Computed values

BeNaAs (P6̄m2, #187) by HSE06 hybrid DFT → atomic volume 19 Å3/atom; vs observed: BeNaAs (P63/mmc): volume 18.85 Å³/atom (diffraction)
ZnCdMgO₃ (P3̄m1, #164), under uniaxial strain of -2% in the [0001] direction by r2SCAN meta-GGA → atomic volume 11 Å3/atom
HgMg₃S₄ (P4̄3m, #215), (110) in-plane biaxial strain of +3% by MACE-MPA-0 (machine-learned potential) → atomic volume 25 Å3/atom
CdS (I4/m, #87) by r2SCAN meta-GGA → atomic volume 30 Å3/atom; vs observed: CdS (F-43m): volume 24.81 Å³/atom (diffraction)
BaPtP (P-6m2) by PET-OMat-S (machine-learned potential) → atomic volume 25 Å3/atom
In₂GeCl₂Br₂ (Immm, #71) by rVV10 → atomic volume 30 Å3/atom
LaAlO3 (Imma) by r2SCAN+D3(BJ)-ATM → atomic volume 11 Å3/atom; vs observed: LaAlO3 (Pm-3m): volume 11.11 Å³/atom (diffraction)
KNa2LaI6 (R3) by WC → atomic volume 42 Å3/atom
NbCa₅O₆ (C2/m, #12) by r2SCAN+D3(BJ)-ATM → atomic volume 13 Å3/atom
Ir3WO8 (Immm) by TM (remark: doubtful) → atomic volume 11 Å3/atom
Ni₂CoPtSi₂ (P4mm, #99) by DFT (PBEsol) → atomic volume 12 Å3/atom
Al₅Ir (Pmmm, #47) by r2SCAN meta-GGA → atomic volume 15 Å3/atom
ZnNb₄C₂S (P6̄m2, #187) by SG4 → atomic volume 14 Å3/atom
PbSn₃Rh₂ (Fmm2, #42), under 12 GPa by DFT (PBEsol) → atomic volume 18 Å3/atom
WMoSe₄ (P6̄m2, #187) by DFT-LDA → atomic volume 20 Å3/atom
AgYS₂ (C2, #5) by vdW-DF3-opt1 → atomic volume 22 Å3/atom